First-principles data

normal spinel MgIn2S4 by PBE → average volume per atom 23.0 A^3/atom; vs experiment: volume 21.80 Å³/atom (diffraction)
ScCd3 (P63/mmc) by PBEsol → average volume per atom 20.5 A^3/atom; vs experiment: volume 21.05 Å³/atom (diffraction)
TiMoN2 (P-3m1) by PET-MAD-S 1.6 (machine-learned potential) → average volume per atom 9.9 A^3/atom
tetragonal zircon BiVO4 by PBEsol → average volume per atom 14.3 A^3/atom; vs experiment: volume 14.63 Å³/atom (diffraction)
2H-BaMnO3 (No. 194) by r2SCAN → average volume per atom 13.7 A^3/atom; vs experiment: volume 13.54 Å³/atom (diffraction)
In4Ga2P3As3 (Cm) by PBEsol → average volume per atom 24.9 A^3/atom
NbV2As (No. 40) by PET-OMAD-S (machine-learned potential) → average volume per atom 14.1 A^3/atom
AgPd3 (No. 221) by EAM (force field) → average volume per atom 15.2 A^3/atom
Cs2CdSeSO6 (No. 160) by PBEsol → average volume per atom 17.9 A^3/atom
Cu5PdP2As2 (No. 42) by PET-OMAD-S (machine-learned potential) → average volume per atom 16.1 A^3/atom
AlZn3 (No. 194) by SevenNet-0 (machine-learned potential) → average volume per atom 15.7 A^3/atom
AgBiPCl (No. 160) by PBEsol+D3 → average volume per atom 22.4 A^3/atom
NaCl-type CaSe by PBE → average volume per atom 26.5 A^3/atom
Hf4AgZnAlGa5 (No. 2) by PBE → average volume per atom 17.3 A^3/atom
CoWP (No. 62) by MACE-MPA-0 (machine-learned potential) → average volume per atom 12.0 A^3/atom
Ru5Ni (Pmn21) by PET-OMat-S (machine-learned potential) → average volume per atom 13.4 A^3/atom